Calculated properties

NbO₈TaV₂ in No. 12
functional: r2SCAN
computed band gap: 0.00 eV

Co₂Mn₃Ni in No. 123, -0.8% isotropic strain within the (001) plane
functional: PET-OMat-S (machine-learned potential)
volume: 11.8 Å3/atom

In₂MnO₆Ti in No. 187, -3% uniaxial deformation along [112̄0], cell otherwise fixed
functional: revPBE
remark: doubtful: the average over energy may be far from the value at the Fermi level itself, and can even change the other way
density of states within about 0.2 eV of the Fermi energy: 0.311 states/eV per atom
DOS spin polarization near EF: 13.82 %

Cu₃Mn₂Ni₃ in No. 99
functional: PET-OMat-S (machine-learned potential)
ΔEf: -0.04 eV per atom

Zn5SSe3Te in Imm2, +3% biaxial strain in the (001) plane
functional: mBJ
computed band gap: 2.49 eV

InO₃Sc in No. 161, +1% isotropic strain within the (101̄0) plane
functional: MACE-MPA-0 (machine-learned potential)
volume: 12.8 Å3/atom

BaHfO₆SrZr in No. 131
functional: PBEsol
ΔE vs. P4/nmm order: 1.963 meV per atom

C₃N₄Ti₇ in No. 107, under 4.5 GPa
functional: LAK
volume: 9.9 Å3/atom

HfN₆Ti₅ in No. 187, fixed HfZr₅N₆ cell
functional: PBE
mean nearest-neighbour (NN) spacing: 2.281 Å
Ti-site bond length averaged over the 6 nearest neighbours: 2.284 Å

Cu₇InO₄ in No. 10
functional: PBE
remark: doubtful: the gap is so narrow that the bands may be inverted
effective mass of electrons: 0.20 m_0

WMoSe4, sheet, -2.4% biaxial strain in its plane
functional: PBEsol
ionization potential: 5.16 eV

tetrataenite (FeNi), +0.5% isotropic strain within the (001) plane
functional: r2SCAN
volume: 11.2 Å3/atom
observed: unstrained FeNi (P4/mmm): volume 11.49 Å³/atom (diffraction)

GeSi₃ in No. 156, (101̄0) plane strained biaxially by +2%, remaining dimensions unchanged
functional: GFN1-xTB (tight binding)
strain-induced change in total energy: 10.07 meV per atom
mean in-plane stress (negative in compression): 3.360 GPa

HfWNbC3 in P3m1, on the lattice of HfWVC3
functional: PBE
density of states within about 0.2 eV of the Fermi energy: 0.327 states/eV per atom
intraband plasma frequency ωp (isotropic average): 4.808 eV
free-carrier plasma energy in the ab plane: 4.699 eV
unscreened plasma frequency along c: 5.018 eV
ρ × λ (directional average): 12.69 10⁻¹⁶ Ω m²
resistivity–mean free path product in the basal plane: 12.89 10⁻¹⁶ Ω m²

In₂Tl in No. 191
functional: PBE
remark: doubtful: differences from other cells or methods may come from unequal k-meshes, smearings or other settings
lowest q = 0 optical phonon frequency ν_opt (minus sign if imaginary): 16.91 cm⁻¹

CdO₃Sn in No. 155, under 5 GPa
functional: r2SCANh
computed minimum direct energy gap: 2.187 eV
observed: CdO3Sn (Pnma) at ambient pressure: band gap 3.0 eV (powder)

Fe₁₀MgO₁₆Zn in No. 8
functional: PBE+U
net magnetic moment μ: 0.00 μB per atom

Ti2Ni3Si in P63/mmc
functional: PBE
computed Eg sampled on the k-grid (possibly larger than the full-zone gap, set to 0 when less than 0.1 eV): 0.00 eV

AlNi in No. 166, uniaxial strain ε = +1.6% along [11̄00]
functional: MEAM (force field)
volume: 12.9 Å3/atom
observed: unstrained AlNi (Pm-3m): volume 11.96 Å³/atom (diffraction)

Cl₆GeZn, freestanding sheet
functional: PBE
conduction band minimum below the vacuum level: 5.19 eV

BiMg₂ in No. 191
functional: SevenNet-0 (machine-learned potential)
remark: doubtful: it relaxed to a cell whose proportions differ from the given one's by over 8%
ΔEf: 0.04 eV per atom

PtSiTi in No. 216
functional: r2SCAN
lowest q = 0 optical phonon frequency ν_opt (minus sign if imaginary): 255.9 cm⁻¹

GeLi₂O₄Zn in No. 12
functional: PBEsol+D3(BJ)
computed minimum direct energy gap: 2.906 eV

LaPt₅ in No. 191, -1.5% isotropic strain within the (0001) plane
functional: SevenNet-l3i5 (machine-learned potential)
volume: 18.8 Å3/atom
observed: unstrained LaPt5 (P6/mmm): volume 18.42 Å³/atom (diffraction)

AlAs₃Ga₂ in No. 119
functional: PET-OMAD-S (machine-learned potential)
shear modulus (VRH average): 36.73 GPa
Hill Young's modulus EH: 92.65 GPa
Poisson's ratio νH in the Hill approximation: 0.261
Vickers hardness (empirical model): 5.546 GPa
longitudinal sound speed in the polycrystalline material: 4.892 km/s
shear sound speed (polycrystalline): 2.781 km/s

Li₂N₂Sn in No. 164
functional: PBE
ρ_calc: 5.181 g/cm^3
mean nearest-neighbour (NN) spacing: 2.112 Å
unit cell dimension a: 3.290 Å
c: 5.490 Å
Sn-site bond length averaged over the 6 nearest neighbours: 2.273 Å

CdHgMg₂Te₄ in No. 8
functional: PBEsol
unit cell dimension a: 15.16 Å
b: 4.585 Å
c: 7.886 Å
ρ_calc: 5.366 g/cm^3
mean nearest-neighbour (NN) spacing: 2.790 Å
interaxial angle β in the conventional cell: 100.2 °

InN₂Sc in No. 156
functional: LDA
effective mass of electrons: 0.22 m_0

AgCoO₂ in No. 166
functional: PBEsol
computed band gap: 0.00 eV

MnO₃Zn in No. 155, -3% isotropic strain within the (0001) plane
functional: LDA
net magnetic moment μ: 0.00 μB per atom

Cu3Se2 in P4mm
functional: PET-OMAD-S (machine-learned potential)
volume: 16.1 Å3/atom
observed: Cu3Se2 (P-421m): volume 17.56 Å³/atom (diffraction)

InN, uniaxial strain ε = +3% along [0001]
functional: HSE06
computed minimum direct energy gap: 0.224 eV
observed: unstrained InN (P63mc): band gap 0.71 eV (10 K)